{"formula": "Cu₂V₃NbO₈", "sg": "R-3m, no. 166", "xc": "PBE+U", "cell volume per atom [A^3/atom]": 11.6}
{"formula": "NaCdHBr₂", "sg": "Pmmm, no. 47", "case": "under 5 GPa pressure", "xc": "LDA", "cell volume per atom [A^3/atom]": 19.0}
{"formula": "gamma-TiCu", "case": "+1% equibiaxial strain in (100)", "xc": "PET-OMat-S (machine-learned potential)", "cell volume per atom [A^3/atom]": 14.5, "measured": "unstrained TiCu (P4/nmm): volume 14.22 Å³/atom (diffraction)"}
{"formula": "Pb4SSe2Te", "sg": "R3m", "case": "-0.5% biaxial strain in the (0001) plane", "xc": "PBE", "cell volume per atom [A^3/atom]": 30.4}
{"formula": "tetragonal PbTiO₃", "xc": "LDA", "cell volume per atom [A^3/atom]": 12.1, "measured": "volume 12.68 Å³/atom (298 K, diffraction)"}
{"formula": "Li₁₃Sn₅", "sg": "P-3m1, no. 164", "xc": "r2SCAN+D3(BJ)-ATM", "cell volume per atom [A^3/atom]": 17.5, "measured": "volume 18.20 Å³/atom (diffraction)"}
{"formula": "L12 Ni₃Fe", "case": "+2% equibiaxial strain in (001)", "xc": "LAK", "cell volume per atom [A^3/atom]": 11.7, "measured": "unstrained Ni3Fe (Pm-3m): volume 11.14 Å³/atom (diffraction)"}
{"formula": "ordered AgGaSe₀.₅Te₁.₅", "sg": "Pmm2, no. 25", "case": "under 4.5 GPa pressure", "xc": "PET-OMat-S (machine-learned potential)", "cell volume per atom [A^3/atom]": 22.6}